DFT results

Compound & Space group & lab value & Method & Energy of formation [eV/atom] \\
\hline
orthorhombic lanthanum rhodium oxide (LaRhO3) & No. 62 & - & hybrid DFT (HSE06) & -2.3 \\
orthorhombic BiNa2SbSe4 & No. 74 & - & r2SCAN+rVV10 & -0.8 \\
rhombohedral gallium aluminum rhodium oxide (GaAl2RhO6) & No. 146 & - & hybrid DFT (HSE06) & -2.3 \\
orthorhombic scandium germanide (ScGe2) & No. 63 & - & DFT (r2SCAN) & -0.6 \\
tetragonal ZnCu2SiSe4 & No. 113 & - & DFT (r2SCAN) & -0.5 \\
cubic yttrium gallium selenide (Y4GaSe8) & No. 216 & - & r2SCAN+rVV10 & -1.7 \\
monoclinic Mg3Cu8GdSi4PTe3Se12 & No. 6 & - & HSEsol & -0.6 \\
orthorhombic Cu3AsS4 & No. 31 & formation enthalpy = -172.2 kJ/mol (powder, 298 K, EMF) & DFT (r2SCAN) & -0.3 \\
Hf4As8O27 & P21 & - & DFT (r2SCAN) & -2.1 \\
hexagonal ordered In0.25Al0.75S & No. 194 & - & r2SCAN+rVV10 & -0.9 \\
cubic lanthanum iridium sulfide (LaIrS) & No. 198 & - & DFT (r2SCAN) & -1.2 \\
Ca4Bi2Al8Te13 & I-4 & - & r2SCAN+rVV10 & -0.8 \\